Computed values

With r²SCAN, we obtain for the magnesium nickel oxide Mg2NiO3 (P-3m1, #164) a computed band gap of 2.90 eV.
With HISS, we obtain for Mg2PbSiSb4 (I-4, #82) a computed band gap of 0.85 eV.
Calculations on the barium aluminum carbide BaAl2C2 (P-3m1, #164) with LDA yield a computed band gap of 0.00 eV.
Calculations on intermetallic PtAl (P3m1, #156) with PBEsol yield a computed band gap of 0.00 eV. Measurements on PtAl (P213) find a band gap of 0 eV (a metal, no gap).
Calculations on intermetallic CaAg2 (Imma, #74) with HISS yield a computed band gap of 0.00 eV.
With HSE06, we obtain for Pb3MgSe2Te2 (R3m) a computed band gap of 0.93 eV.
With PBEsol+D3(BJ), we obtain for In2AlN3 (P3m1) (-2% biaxial strain in the (0001) plane) a computed band gap of 0.24 eV.
With PBEsol, we obtain for the cobalt silicide Co3Si (Pm-3m, #221) (-0.75% biaxial strain in the (111) plane) a computed band gap of 0.00 eV. Experiment gives unstrained Co3Si (phase not stated) a band gap of 0 eV (metallic, no gap).
With HSE06, we obtain for Ge3S4Te2 (P3m1, #156) a computed band gap of 0.00 eV.
Calculations on the sodium cadmium iodide NaCdI3 (C2/m, #12) (on the lattice of AgCdI3) with HSE06+D3(BJ) yield a computed band gap of 3.28 eV.
Calculations on the barium ruthenium aluminum oxide Ba2RuAlO6 (Fm-3m, #225) (+3% shear strain between [110] and [001]) with PBEsol+DMFT (remark: not the ground state) yield a computed band gap of 1.08 eV.
With HSE06, we obtain for HfIrAs (F-43m) (on the lattice of TiIrAs) a computed band gap of 1.09 eV.
With HSE06, we obtain for the potassium thallium indium bromide KTl2InBr4 (P2/m, #10) (-1.6% biaxial strain in the (100) plane) a computed band gap of 2.37 eV.
Calculations on CsScGeBr6 (P312, #149) (+1.5% shear strain between [11-20] and [0001]) with HSE06 yield a computed band gap of 3.90 eV.
Calculations on the sodium silver antimonide Na3Ag3Sb2 (R-3m, #166) with HSE06 yield a computed band gap of 0.73 eV.
With HSE06, we obtain for the beryllium magnesium zinc telluride BeMg2Zn2Te5 (R3m, #160) (-1.2% uniaxial strain along [1-100]) a computed band gap of 2.63 eV.